BiSCl in Pnma
functional: r2SCAN with spin-orbit coupling
bandgap computed using r2SCAN with SOC: 1.57 eV
observed: band gap 1.89 eV (experimental value quoted from Springer Materials)

BiAsO4 in I4_1/a, tetragonal
functional: r2SCAN with spin-orbit coupling
bandgap computed using r2SCAN with SOC: 3.05 eV

Li3Y2P3 in R-3m, rhombohedral
functional: r2SCAN with spin-orbit coupling
bandgap computed using r2SCAN with SOC: 0.06 eV

ZrOSe in P3m1, trigonal
functional: r2SCAN with spin-orbit coupling
bandgap computed using r2SCAN with SOC: 0.75 eV

PbS2O7 in P-1, triclinic
functional: r2SCAN with spin-orbit coupling
bandgap computed using r2SCAN with SOC: 4.78 eV

KBaBiCl6 in Pc
functional: r2SCAN with spin-orbit coupling
bandgap computed using r2SCAN with SOC: 3.19 eV

BiSb(BO3)2 in Pc, monoclinic
functional: r2SCAN with spin-orbit coupling
bandgap computed using r2SCAN with SOC: 3.55 eV

ordered KW1.5Mo1.5Te3 in P-6, hexagonal
functional: r2SCAN with spin-orbit coupling
bandgap computed using r2SCAN with SOC: 0.08 eV

CuMgI3 in P-3m1, trigonal
functional: r2SCAN with spin-orbit coupling
bandgap computed using r2SCAN with SOC: 2.22 eV

Na2AuAs in P3_121, trigonal
functional: r2SCAN with spin-orbit coupling
bandgap computed using r2SCAN with SOC: 1.19 eV

Hg3Te2I2 in I2_13, cubic
functional: r2SCAN with spin-orbit coupling
bandgap computed using r2SCAN with SOC: 1.65 eV
observed: Hg3Te2I2 (monoclinic, C2/c): band gap 2.1 eV

PbPtBr6 in P4_2/m, tetragonal
functional: r2SCAN with spin-orbit coupling
bandgap computed using r2SCAN with SOC: 1.52 eV

Pd3Se2S4 in P-1
functional: r2SCAN with spin-orbit coupling
bandgap computed using r2SCAN with SOC: 1.10 eV

PtZrSe2S2 in R-3m
functional: r2SCAN with spin-orbit coupling
bandgap computed using r2SCAN with SOC: 0.50 eV

Li3SbTe3 in P31m, trigonal
functional: r2SCAN with spin-orbit coupling
bandgap computed using r2SCAN with SOC: 1.28 eV

CsHgCl3 in I4/mcm, tetragonal
functional: r2SCAN with spin-orbit coupling
bandgap computed using r2SCAN with SOC: 0.80 eV

LuAgSe2 in P-42_1m, tetragonal
functional: r2SCAN with spin-orbit coupling
bandgap computed using r2SCAN with SOC: 1.41 eV

SrRe2N4 in Cmm2, orthorhombic
functional: r2SCAN with spin-orbit coupling
bandgap computed using r2SCAN with SOC: 0.36 eV

PbHfO3 in R3c
functional: r2SCAN with spin-orbit coupling
bandgap computed using r2SCAN with SOC: 3.18 eV
observed: PbHfO3 (perovskite, Pbam): band gap 3.4 eV (optical measurement)

KAcPoTe in P-6m2, hexagonal
functional: r2SCAN with spin-orbit coupling
bandgap computed using r2SCAN with SOC: 1.43 eV

La4Ag6O4Se5 in I4/mmm
functional: r2SCAN with spin-orbit coupling
bandgap computed using r2SCAN with SOC: 0.63 eV

Tl2PtF6 in Fm-3m, cubic
functional: r2SCAN with spin-orbit coupling
bandgap computed using r2SCAN with SOC: 2.80 eV

AgBi2AuS4 in C2/c, monoclinic
functional: r2SCAN with spin-orbit coupling
bandgap computed using r2SCAN with SOC: 0.85 eV

Ga2SnGe2Te3 in R3m, rhombohedral
functional: r2SCAN with spin-orbit coupling
bandgap computed using r2SCAN with SOC: 0.10 eV